Calculated properties

r2SCAN+U predicts that F6 Mg1 Mn2 in #136 has a mean phonon frequency (Mg) of 339 cm-1, a mean phonon frequency (Mn) of 203 cm-1 and a mean phonon frequency (F) of 278 cm-1.
r²SCAN predicts that Au7 I1 P10 in #162 has a mean phonon frequency (Au) of 76 cm-1, a mean phonon frequency (P) of 344 cm-1 and a mean phonon frequency (I) of 60 cm-1.
r2SCAN+U gives Ba1 F6 Mn1 Sn1 in #143 a mean phonon frequency (Ba) of 99 cm-1, a mean phonon frequency (Mn) of 193 cm-1, a mean phonon frequency (Sn) of 113 cm-1 and a mean phonon frequency (F) of 231 cm-1.
r2SCAN+rVV10 predicts that sanguite (KCuCl3) in P21/c has a mean phonon frequency (K) of 107 cm-1, a mean phonon frequency (Cu) of 156 cm-1 and a mean phonon frequency (Cl) of 165 cm-1.
r2SCAN+rVV10 gives F2 O6 P2 Sn1 in #147 a mean phonon frequency (Sn) of 212 cm-1, a mean phonon frequency (P) of 663 cm-1, a mean phonon frequency (O) of 533 cm-1 and a mean phonon frequency (F) of 380 cm-1.
r2SCAN+rVV10 gives TlF (thallium monofluoride) in #57 a mean phonon frequency (Tl) of 59 cm-1 and a mean phonon frequency (F) of 182 cm-1.
r2SCAN+rVV10 gives CH3CsN2O in #19 a mean phonon frequency (Cs) of 61 cm-1, a mean phonon frequency (C) of 967 cm-1, a mean phonon frequency (O) of 462 cm-1, a mean phonon frequency (N) of 591 cm-1 and a mean phonon frequency (H) of 1735 cm-1.
r²SCAN predicts that Mg1 O6 Pt1 Sr2 in #148 has a mean phonon frequency of 315 cm-1, a Debye temperature of the mean phonon frequency of 604 K, a widest phonon gap of 128 cm-1, a zero point energy of 58.6 meV/atom and an isochoric specific heat at 298 K of 0.408 J/(g K).
r²SCAN gives Dy2 Hf1 S5 in #62 a mean phonon frequency (Dy) of 104 cm-1, a mean phonon frequency (Hf) of 121 cm-1 and a mean phonon frequency (S) of 253 cm-1.
r2SCAN+rVV10 predicts that As2 S1 Te2 in #2 has a mean phonon frequency (As) of 151 cm-1, a mean phonon frequency (Te) of 90 cm-1 and a mean phonon frequency (S) of 228 cm-1.
r²SCAN predicts that Cu1 H3 O7 S1 Tb1 in #62 has a mean phonon frequency (Tb) of 136 cm-1, a mean phonon frequency (Cu) of 203 cm-1, a mean phonon frequency (H) of 1687 cm-1, a mean phonon frequency (S) of 687 cm-1 and a mean phonon frequency (O) of 474 cm-1.
r2SCAN+rVV10 gives Ag1 Ba1 Tb1 Te3 in #63 a mean phonon frequency (Ag) of 84 cm-1, a mean phonon frequency (Ba) of 75 cm-1, a mean phonon frequency (Tb) of 90 cm-1 and a mean phonon frequency (Te) of 100 cm-1.
r²SCAN predicts that Cu3 Na1 O12 Ru4 in #204 has a mean phonon frequency of 360 cm-1, a Debye temperature of the mean phonon frequency of 691 K, a widest phonon gap of 63 cm-1, a zero point energy of 67.0 meV/atom and an isochoric specific heat at 298 K of 0.471 J/(g K). When it is measured, the Debye temperature is 529 K (polycrystal, calorimetric, T³ term of the heat capacity).
r²SCAN gives Bi2 Br1 O4 Tb1 in #123 a mean phonon frequency (Tb) of 130 cm-1, a mean phonon frequency (Bi) of 114 cm-1, a mean phonon frequency (O) of 392 cm-1 and a mean phonon frequency (Br) of 83 cm-1.
r²SCAN gives cubic hafnium vanadate in #205 a mean phonon frequency (Hf) of 145 cm-1, a mean phonon frequency (V) of 437 cm-1 and a mean phonon frequency (O) of 411 cm-1.
r²SCAN predicts that Hf1 Ir3 in #221 has a mean phonon frequency (Hf) of 141 cm-1 and a mean phonon frequency (Ir) of 138 cm-1.